## tetragonal MgLa₂O₄ (I4/mmm, No. 139)
DFT-PBE results
volume: 14.0 Å³ per atom

## orthorhombic NdFe₁₀Si₂ (Immm, No. 71)
DFT-PBE results
volume: 12.9 Å³ per atom

## rock-salt potassium fluoride
DFT-PBE results
volume: 19.8 Å³ per atom
expt.: volume = 19.11 Å³/atom (diffraction)

## cubic diamond (carbon), +0.75% (111) biaxial strain
DFT-PBE results
volume: 5.8 Å³ per atom
expt.: unstrained C (Fd-3m): volume = 5.67 Å³/atom (303 K, diffraction)